DFT results

Calculations on trigonal CoCu2 [#164] with PBE+D2 (remark: doubtful: it includes the strain energy of another functional's geometry) yield a formation energy per atom of 0.11 eV/atom. With rSCAN, we obtain for orthorhombic CuTlSSe [#25] (remark: doubtful: it includes the strain energy of another functional's geometry) a formation energy per atom of -0.32 eV/atom. Calculations on tetragonal Ga2Te5 [#87] with PBE yield a formation energy per atom of -0.25 eV/atom. Calculations on Mn2PdAu [Fm-3m] with LDA (remark: not the ground state) yield a formation energy per atom of 0.23 eV/atom. With PBE+D3(BJ), we obtain for Ti2N2FBr [Pmm2] a formation energy per atom of -1.84 eV/atom. Calculations on tetragonal KBrF4 [#140] with PET-MAD-S 1.6 (machine-learned potential) yield a formation energy per atom of -1.80 eV/atom. Experiment gives KBrF4 (I4/mcm) a formation enthalpy of -967.4 kJ/mol (quoted from Shagalov's 2010 dissertation). With LDA, we obtain for trigonal Pb2GeTe3 [#156] (remark: doubtful: it includes the strain energy of another functional's geometry) a formation energy per atom of -0.24 eV/atom. Calculations on monoclinic ordered Sn0.25Si0.25Ge0.5 [#8] with PET-OMat-S (machine-learned potential) yield a formation energy per atom of 0.07 eV/atom. Calculations on rhombohedral MnAl3O6 [#146] with PBE (remark: doubtful: it includes the strain energy of another functional's geometry) yield a formation energy per atom of -2.64 eV/atom. Calculations on monoclinic ordered NiCd0.5Zn0.5O2 [#8] with PBE (remark: not the ground state) yield a formation energy per atom of -0.77 eV/atom. With PBE+rVV10L, we obtain for cubic ordered Sc0.75In0.25N [#221] a formation energy per atom of -1.41 eV/atom. With PBEsol, we obtain for AuCu3-type YIn3 a formation energy per atom of -0.49 eV/atom. Calculations on rock-salt ScS [Fm-3m] with SCAN yield a formation energy per atom of -2.16 eV/atom. Experimentally, ScS (Fm-3m) has a formation enthalpy of -413 kJ/mol (NaCl type, 298 K). With PET-OMat-S (machine-learned potential), we obtain for Al3B2As5 [R3m] a formation energy per atom of -0.10 eV/atom. Calculations on trigonal CdMgAsCl [#156] with PET-MAD-S 1.6 (machine-learned potential) (remark: doubtful: it includes the strain energy of another functional's geometry) yield a formation energy per atom of -0.76 eV/atom. Calculations on hexagonal MoP with r2SCAN yield a formation energy per atom of -0.70 eV/atom.